Calculated properties

With PET-OMat-S (machine-learned potential), we obtain for Au3AgIn (P3m1, #156) a formation energy per atom of -0.08 eV per atom. With GFN1-xTB (tight binding), we obtain for face-centered cubic copper an average volume per atom of 14.0 Å3/atom. Measurements on Cu (Fm-3m) find a volume of 11.81 Å³/atom (diffraction). With DFT-PBEsol, we obtain for PbMgFeH6 (F-43m) (at 12 GPa) a calculated direct band gap of 0.226 eV. With DFT (r2SCAN), we obtain for Al3B5As8 (Cm, #8) (biaxial ε∥ = -2%, (010) plane) a DOS near EF (about ±0.4 eV) of 0.045 states/eV per atom, an elastic strain energy of 10.49 meV atom⁻¹ and a ⟨σ∥⟩ (tension positive) of -4.952 GPa. With DFT (r2SCAN), we obtain for HfZr2Nb2N5 (R3m) (+1% uniaxial strain along [0001], other dimensions held) a DOS near EF (about ±0.2 eV) of 0.341 states/eV per atom, an elastic strain energy of 1.521 meV atom⁻¹ and a uniaxial stress (+ tensile, − compressive) of 4.322 GPa. Calculations on Mg10TlIn (C2, #5) (biaxial ε∥ = -2.4%, (001) plane) with revTPSS yield a calculated energy band gap of 0.00 eV. Calculations on SrMnO3 (strontium manganese trioxide) (Pm-3m, #221) (keeping the SrVO3 lattice) with DFT (LDA) (remark: doubtful) yield a DOS near EF (about ±0.2 eV) of 0.385 states/eV per atom and a spin polarization around the Fermi energy of 87.54 %. Calculations on W2SeTe3 (P3m1, #156) with PBE0 yield a calculated direct band gap of 2.005 eV. Calculations on Zn3Sb2 (trizinc diantimonide) (Pn-3m, #224) with WC yield an average volume per atom of 24.7 Å3/atom. With PBE+D3, we obtain for BeCd3Se2Te2 (P3m1, #156) a hole eff. mass (directional harmonic avg.) of 0.194 m_0. Calculations on Si2CGe (Cm, #8) (biaxial ε∥ = -1.5%, (001) plane) with rVV10 yield an a of 14.73 Å, a b of 3.145 Å, a cell length c of 6.473 Å, a mass per unit volume of 3.180 g/cm3, a mean NN distance of 1.972 Å and a minimum distance from Si to its nearest neighbors of 1.782 Å. With DFT-PBEsol, we obtain for β-trilithium nitride (remark: without LO-TO splitting) a maximum zone-center phonon frequency (no LO-TO splitting) of 617 cm-1. Calculations on Ge3C (P3m1, #156) (+3.38% shear deformation between [11-20] and [1-100]) with rev-vdW-DF2 yield a DOS near EF (about ±0.2 eV) of 0.129 states/eV per atom, an elastic strain energy of 3.217 meV atom⁻¹ and a shearing stress of 1.664 GPa. With vdW-DF2, we obtain for Ag2PbO2 (silver plumbite) (C2/c, #15) a formation energy per atom of -0.77 eV per atom. Calculations on Pt5Ni3 (Cmm2, #35) (biaxial ε∥ = +1%, (100) plane) with DFT-PBE yield a DOS near EF (about ±0.2 eV) of 1.604 states/eV per atom, a spin polarization around the Fermi energy of -51.92 %, a largest single-site spin moment (m_max) of 0.877 μ_B, an elastic strain energy of 3.207 meV atom⁻¹ and a ⟨σ∥⟩ (tension positive) of 3.614 GPa. Calculations on CdZnSe2 (P3m1, #156) with PBE0@PBE yield a calculated direct band gap of 2.343 eV. As measured, CdZnSe2 (alloy, F-43m) has a band gap of 2.1 eV (experimental value quoted from Adachi's 2009 compilation). Calculations on hcp Ir (P63/mmc) with DFT (r2SCAN) yield a DOS near EF (about ±0.2 eV) of 1.167 states/eV per atom, a Fermi-surface average of vF of 5.522 10⁵ m/s, a Hill-averaged shear modulus GH of 154.2 GPa, a VRH Young's modulus of 407.0 GPa, a total energy with respect to the face-centered cubic phase of 88.16 meV atom⁻¹ and a Poisson's ratio (Hill) of 0.320. In experiments on Ir (Fm-3m), the shear modulus is 209.7 GPa, the Young's modulus is 538 GPa (293 K) and the Poisson's ratio is 0.26. Calculations on Re2WMoTe8 (Pm, #6) (P = 1.5 GPa) with PBE+D3(BJ) yield a calculated energy band gap of 0.00 eV. Calculations on AgAsSe2 (P4/mmm, #123) with DFT-PBE (remark: doubtful) yield a Fermi-surface average of vF of 5.068 10⁵ m/s. With DFT-PBEsol, we obtain for YSc2AlN4 (Pm, #6) (remark: without LO-TO splitting) a maximum zone-center phonon frequency (no LO-TO splitting) of 682 cm-1. With DFT-PBE, we obtain for defect chalcopyrite CdGa2Se4 (I-4) a mass per unit volume of 4.986 g/cm3, a mean NN distance of 2.489 Å, an a of 5.869 Å, a cell length c of 10.98 Å and an avg. NN distance at the Se site (3 neighbors) of 2.533 Å. In experiments on it, the density is 5.326 g/cm³ (X-ray diffraction) and a = 5.73, c = 10.7 Å (defect chalcopyrite, 298 K). Calculations on a nanosheet of SnGeS2Se2 with DFT (LDA) (remark: doubtful) yield an EA of 6.03 eV. With DFT-PBE, we obtain for Ni (nickel) (Fm-3m, #225) a second-order elastic constant C12 of 156.8 GPa, a second-order elastic constant C44 of 129.0 GPa and a largest single-site spin moment (m_max) of 0.640 μ_B. Experimentally, Ni (Fm-3m) has a C12 of 147 GPa (cubic, single crystal, 298 K), a C44 of 124.7 GPa (fcc) and an ordered moment of 0.62 μB (for Ni, neutron scattering). Calculations on SnGeO4 (P2_1/c, #14) (biaxial ε∥ = -0.8%, (001) plane) with DFT-PBEsol yield an average volume per atom of 9.8 Å3/atom.